Computed values

Compound & Symmetry & Case & Method & Remark & Calculated band gap [eV] & measured \\
\hline
PdRh2Ga3 & P4/mmm & - & LDA (VWN) & - & 0.00 & - \\
Cr3Si-type V3Pt & - & - & TM & - & 0.00 & band gap 0 eV (a metal, no gap) \\
gamma-TaNO & - & -1.5% uniaxial strain along [001] & HISS+SOC & - & 4.04 & unstrained TaNO (C2/m): optical gap 2.15 eV (roughly, at an unstated temperature) \\
BaZn3Al4 & P4/mmm & on the lattice of CaZn3Al4 & HSE06 hybrid DFT & - & 0.00 & - \\
LiHTe & P21/m & - & r2SCAN50+SOC & doubtful: it relaxed to a cell whose proportions differ from the given one's by over 8% & 4.92 & - \\
NaGaO2 & R-3m & +1% biaxial strain in the (0001) plane & DD-RSH-CAM & - & 6.75 & - \\
Ca2SnO4 (calcium orthostannate) & Pbam & +3% biaxial strain in the (001) plane & HISS & - & 5.42 & unstrained Ca2SnO4 (Pbam): band gap 5.05 eV \\
In2Ga3NAs4 & R3m & +2% biaxial strain in the (0001) plane & r2SCAN meta-GGA & - & 0.00 & - \\
CrSn4 & Im-3m & - & HISS & - & 0.00 & - \\
NaFeO6Br & P312 & - & SCAN & - & 0.74 & - \\
Ba2CaF6 & Immm & - & AM05 & - & 6.74 & - \\
ε-nickel nitride & - & +1.2% biaxial strain in the (10-10) plane & r2SCAN meta-GGA & - & 0.00 & - \\
Ba3Ca4O7 & Immm & on the lattice of Ba3Sr4O7 & r2SCAN meta-GGA & - & 2.86 & - \\
InAl4PAs4 & R3m & +1.5% uniaxial strain along [0001], other dimensions held & HSE06 hybrid DFT & - & 1.47 & - \\
BaCu2HfS4 & I222 & - & HSE06 hybrid DFT & - & 2.36 & - \\
KAuS & Cmcm & - & HSE06 hybrid DFT & doubtful: it relaxed to a cell whose proportions differ from the given one's by over 8% & 3.11 & - \\